Task: estimate the PBE result for aluminum niobate (AlNbO4) (space group P-4m2).
Answer: average volume per atom 10 Å^3/atom

Q: What does MACE-MPA-0 (machine-learned potential) give for Cr1 N4 Nb3 (space group C2/m) (remark: not the ground state)?
A: The average volume per atom is 11 Å^3/atom.

Task: estimate the EAM (force field) result for Al3 Co1 Ni2 (space group P2/m).
Answer: average volume per atom 11 Å^3/atom

Task: estimate the PBE result for thallium gallium telluride (TlGaTe2) (space group R-3m).
Answer: average volume per atom 30 Å^3/atom
Experiment gives TlGaTe2 (I4/mcm) a volume of 30.48 Å³/atom (diffraction).

Task: estimate the SevenNet-l3i5+D3(BJ) (machine-learned potential) result for PZT 50/50 (Pb2ZrTiO6) (space group Amm2).
Answer: average volume per atom 14 Å^3/atom

Task: estimate the SevenNet-l3i5 (machine-learned potential) result for Hf2 N8 Ti3 Zr3 (space group P2/m) (-4.5% isotropic strain within the (001) plane).
Answer: average volume per atom 10 Å^3/atom

Q: What does PBEsol give for Cl6 Cu1 K3 Na1 (space group R-3m)?
A: The average volume per atom is 28 Å^3/atom.

Task: estimate the PBEsol result for As1 In2 P1 (space group P-4m2) (-1.2% isotropic strain within the (001) plane).
Answer: average volume per atom 26 Å^3/atom